L12 Ni3Fe [Pm-3m], (111) surface, 4.0 Å film by DFT (LDA) => largest local magnetic moment (spin contribution) 2.729 Bohr magnetons
NaCrSe2 [R-3m] by PBEsol0 => largest local magnetic moment (spin contribution) 3.057 Bohr magnetons; vs experimental value: ordered moment = 2.3 μB (for Cr, neutron diffraction)
ilmenite-type cobalt metatitanate by DFT (LDA) => largest local magnetic moment (spin contribution) 2.486 Bohr magnetons; vs experimental value: ordered moment = 3.08 μB (for Co, at 1.5 K, by neutron diffraction, on a powder)
Ni9Al2Ge [P-3m1], (0001) surface plane, d_slab = 18.3 Å by DFT-PBEsol => largest local magnetic moment (spin contribution) 0.004 Bohr magnetons
ordered AlP0.5As0.5 [R3m], neutral missing As atom, 28 atoms/cell by DFT-PBEsol => largest local magnetic moment (spin contribution) 0.109 Bohr magnetons
RuVO3 [R3c] by revPBE => largest local magnetic moment (spin contribution) 1.233 Bohr magnetons
AgP2VSe6 [C2], 2D form, 1L by r2SCAN+D3(BJ) => largest local magnetic moment (spin contribution) 1.955 Bohr magnetons
CoS2 [Pa-3] by hybrid DFT (HSE06) => largest local magnetic moment (spin contribution) 1.104 Bohr magnetons; vs experimental value: ordered moment = 0.9 μB (pyrite, for Co, 2 K)
H2NiO2 [P-3m1], sheet, 4 layers by DFT (LDA) => largest local magnetic moment (spin contribution) 1.556 Bohr magnetons
Si4N4SO [Cm], neutral Si vacancy (4-fold site), 30-atom cell by PBEsol+D3(BJ) => largest local magnetic moment (spin contribution) 0.337 Bohr magnetons
TiBiFe2O6 [R3] by WC (remark: not the ground state) => largest local magnetic moment (spin contribution) 3.716 Bohr magnetons
CrTi3ZrN5 [I4mm], (110) surface, 8.6 Å film by hybrid DFT (HSE06) => largest local magnetic moment (spin contribution) 2.836 Bohr magnetons
MnSe [R-3m] by DFT-PBEsol => largest local magnetic moment (spin contribution) 4.079 Bohr magnetons
cubic perovskite potassium trifluoronickelate by DFT-PBEsol => largest local magnetic moment (spin contribution) 1.735 Bohr magnetons; vs experimental value: ordered moment = 2.2 μB (perovskite, for Ni)
rubidium nickel trichloride [P6_3/mmc] by revPBE => largest local magnetic moment (spin contribution) 1.447 Bohr magnetons; vs experimental value: ordered moment = 1.5 μB (hexagonal, for Ni, 4.2 K)
ordered Mg0.6Zn0.4O [R-3m], neutral missing Mg atom (site 1 of 2), 40 atoms/cell by DFT (r2SCAN) => largest local magnetic moment (spin contribution) 0.220 Bohr magnetons